CuAgHgGeSe₃Te [P1] by hybrid DFT (HSE06) (remark: doubtful) -> computed band gap 0.37 eV
ordered ScGa₀.₅Al₀.₅ [Fm3̄m] by WC -> density of states within about 0.2 eV of the Fermi level 0.462 states/eV per atom
CuAgB₂S₂Se₂ [C2] by DFT (r2SCAN) -> mean electronic relative permittivity 8.058, long-wavelength refractive index (mean over directions) 2.839
PdAuCuZn [Pmmm] by hybrid DFT (HSE06) (remark: doubtful: it includes the strain energy of another functional's geometry) -> energy of formation -0.39 eV per atom
famatinite Cu₃SbS₄, biaxially strained by +0.8% in the (100) plane by hybrid DFT (HSE06) -> volume 19.8 Å³ per atom [expt.: unstrained Cu3SbS4 (I-42m): volume 19.49 Å³/atom (diffraction)]
KTlInTaSe₄ [I222] by N12 -> shear modulus (Hill average) 7.90 GPa, Young's modulus (Hill average) 20.67 GPa, highest zone-centre vibration of the computed cell 273.9 cm⁻¹, energy of mixing from KTl2TaSe4 and KIn2TaSe4 in the I-42m structure -1.001 meV/atom, Poisson's ratio (Hill average) 0.308, longitudinal speed of sound in a polycrystal 2.231 km/s
CuAu3Ag8 [C2/m] by LDA (VWN) -> computed band gap 0.00 eV
ordered Ag₂Si₀.₅Ge₀.₅SeS₂ [Cm] by DFT (r2SCAN) -> mean distance from Se to its nearest neighbour 2.397 Å, mean distance from S to its nearest neighbour 2.131 Å
NaBeAs [P63/mmc] by DFT (PBEsol) -> volume 18.5 Å³ per atom [expt.: volume 18.85 Å³/atom (diffraction)]
gallium orthotantalate [C2/m] by DFT-LDA -> hole mass (harmonic mean over directions) 2.808 m_e
InAl₅AsSb₅ [P3m1], biaxially strained by +1.5% in the (112̄0) plane by DFT-LDA -> volume 28.8 Å³ per atom
Sr₂TiSnO₆ [I4/m] by rigid-ion Morse (force field) (remark: doubtful: the cell and its end members may not have kept one structure) -> energy of mixing from SrTiO3 and SrSnO3 in the I4/mcm structure -0.934 meV/atom
PdNb2S4Se2 [C2/m], +0.5% uniaxial strain along [010] by HSE06+D3(BJ) -> volume 18.7 Å³ per atom
ordered GeSSe₀.₅Te₀.₅ [P3m1], at the lattice parameters of Sn₂S₂SeTe by r²SCAN+rVV10 (remark: without LO-TO splitting) -> top optical phonon 307 cm⁻¹
SnGe₂ [P3̄m1], biaxially strained by +1% in the (0001) plane by DFT (r2SCAN) -> density of states within about 0.2 eV of the Fermi level 0.044 states/eV per atom, energy relative to the unstrained cell 2.246 meV/atom, mean in-plane stress, positive in tension 1.312 GPa
c-Zr3N4 [I-43d], +1% biaxial strain in the (110) plane by DFT (r2SCAN) -> energy relative to the unstrained cell 2.407 meV/atom, mean in-plane stress, positive in tension 3.341 GPa